Computed values

With LDA, we obtain for the (100) surface of Sc3SiN in P4/mbm (9.1 Å film) a calculated band gap of 0.00 eV.
With r2SCAN, we obtain for Si (0 1 0) in P2_1/m (11.5 Å film, hydrogen-capped) a calculated band gap of 1.65 eV. In the lab, bulk Si (phase not stated) shows a band gap of 1.12 eV (indirect, intrinsic).
With SG4, we obtain for a thin film exposing the (110) face of MoPtPd intermetallic (about 11 Å thick (on the ordered crystal's own axes)) a calculated band gap of 0.00 eV.
With HSE06+D3(BJ), we obtain for a 2D slab of hafnium zirconium tantalum sulfide Hf2ZrTaS8 in C2/m (1 layer) a calculated band gap of 0.00 eV.
With HSE06, we obtain for Sr2AlPbBi4 intermetallic in Pmma a calculated band gap of 0.00 eV.
Calculations on the (0 1 0) facet of ruthenium antimonide RuSb in Pnma (3.8 Å film) with HSE06 yield a calculated band gap of 0.00 eV. Experiment gives bulk RuSb (Pnma) a band gap of 0 eV (a metal, no gap).
Calculations on the (0 0 1) facet of yttrium scandium nitride YScN2 in I4_1/amd (7.0 Å film) with HISS yield a calculated band gap of 1.90 eV.
Calculations on TaPtIn intermetallic in F-43m with HSE06 yield a calculated band gap of 1.48 eV.